DFT results

[HSE06] Ba2 Cu3 Li1 O6 (space group No. 69): calculated smallest direct gap = 2.08 eV
[GW (G0W0 from r2SCAN)] C2 La1 Li1 N4 (space group No. 11): calculated smallest direct gap = 5.26 eV, quasiparticle weight at the valence band maximum = 0.78, Z(CBM) = 0.82, calculated band gap including spin-orbit coupling = 5.08 eV, calculated minimum vertical band gap in the presence of SOC = 5.27 eV
[HSE06] Co2 Fe1 S4 (space group No. 227): calculated smallest direct gap = 1.94 eV
[HSE06] La1 Mo2 O8 Sr1 (space group No. 82): calculated smallest direct gap = 1.57 eV
[HSE06] Fe1 Li2 O8 P2 V1 (space group No. 11): calculated smallest direct gap = 3.50 eV
[HSE06] Pd2 Te3 (space group No. 63): calculated smallest direct gap = 0.99 eV, calculated band gap including spin-orbit coupling = 0.47 eV, calculated minimum vertical band gap in the presence of SOC = 0.97 eV
[HSE06] Cl2 Nb1 O1 (space group No. 5): calculated smallest direct gap = 1.93 eV, calculated band gap including spin-orbit coupling = 1.85 eV
[GW (G0W0 from r2SCAN)] Ca1 H1 K3 O8 P2 (space group No. 12): calculated smallest direct gap = 8.48 eV, quasiparticle weight at the valence band maximum = 0.81, Z(CBM) = 0.88
[HSE06] F9 K1 S2 (space group No. 2): calculated smallest direct gap = 5.59 eV, calculated band gap including spin-orbit coupling = 5.57 eV
[HSE06] C11H12CoN2O4 (space group No. 2): calculated smallest direct gap = 4.53 eV
[HSE06] Ca2 Ir1 La1 O6 (space group No. 14): calculated smallest direct gap = 1.47 eV
[HSE06] C15H14Cl2N2O2 (space group No. 2): calculated smallest direct gap = 4.32 eV, calculated band gap including spin-orbit coupling = 4.20 eV
[HSE06] C12H11N3O4 (space group No. 4): calculated smallest direct gap = 2.74 eV, calculated band gap including spin-orbit coupling = 2.74 eV
[HSE06] Ag1 H6 Ir1 Na2 (space group No. 164): calculated smallest direct gap = 3.56 eV, calculated band gap including spin-orbit coupling = 3.10 eV, calculated minimum vertical band gap in the presence of SOC = 3.58 eV
[HSE06] bowieite (Rh2S3): calculated smallest direct gap = 1.15 eV, calculated band gap including spin-orbit coupling = 1.14 eV; vs observed: band gap = 0.8 eV (orthorhombic, thermal gap), band gap = 0.8 eV (300 K, thermal activation)
[HSE06] O12 Os1 Rb2 U3 (space group No. 12): calculated smallest direct gap = 2.23 eV
[HSE06] Li1 O4 Si1 Y1 (space group No. 62): calculated smallest direct gap = 6.68 eV, calculated band gap including spin-orbit coupling = 6.64 eV
[HSE06] LiAlSi2O6·H2O (space group P1): calculated smallest direct gap = 6.86 eV, calculated band gap including spin-orbit coupling = 6.84 eV
[HSE06] Cs1 Np1 O6 Os1 (space group No. 74): calculated smallest direct gap = 1.52 eV
[HSE06] Ga4 Ge1 Pb4 S12 (space group No. 114): calculated smallest direct gap = 3.25 eV, calculated band gap including spin-orbit coupling = 2.83 eV, calculated minimum vertical band gap in the presence of SOC = 2.96 eV; vs observed: band gap = 2.28 eV (optical absorption edge), band gap = 2.35 eV (optical spectrum)
[HSE06] S2 Sb2 Te1 (space group No. 12): calculated smallest direct gap = 0.92 eV, calculated band gap including spin-orbit coupling = 0.72 eV, calculated minimum vertical band gap in the presence of SOC = 0.75 eV
[HSE06] PuO2(O2)·4H2O (space group No. 15): calculated smallest direct gap = 2.87 eV
[HSE06] ordered Zr0.5Ti0.5F3 (space group No. 166): calculated smallest direct gap = 1.92 eV
[r2SCAN] Cs4 I2 O9 (space group No. 194): calculated smallest direct gap = 2.98 eV, calculated band gap including spin-orbit coupling = 2.99 eV
[HSE06] NbICl3 (space group Immm): calculated smallest direct gap = 2.02 eV, calculated band gap including spin-orbit coupling = 1.98 eV, calculated minimum vertical band gap in the presence of SOC = 2.01 eV
[HSE06] Fe1 O6 Sn2 Zn1 (space group No. 1): calculated smallest direct gap = 1.15 eV, calculated band gap including spin-orbit coupling = 1.15 eV
[HSE06] C17H15ClO (space group P-1): calculated smallest direct gap = 2.89 eV, calculated band gap including spin-orbit coupling = 2.87 eV
[HSE06] Th3P4-type Hf3N4: calculated smallest direct gap = 1.95 eV, calculated band gap including spin-orbit coupling = 1.83 eV, calculated minimum vertical band gap in the presence of SOC = 1.83 eV; vs observed: band gap = 1.8 eV (cubic Th3P4 type, nearly direct; spectroscopy combined with theory, soft X-ray spectroscopy), band gap = 2.05 eV (soft X-ray absorption and emission spectroscopy)
[HSE06] monoclinic CoC2O4·2H2O: calculated smallest direct gap = 4.09 eV
[HSE06] C10H10AgN3O5 (space group No. 2): calculated smallest direct gap = 4.03 eV, calculated band gap including spin-orbit coupling = 3.90 eV
[HSE06] Ac1 Ce2 Na3 Te6 (space group No. 12): calculated smallest direct gap = 2.46 eV
[HSE06] Ac3 Np1 O7 (space group No. 63): calculated smallest direct gap = 3.11 eV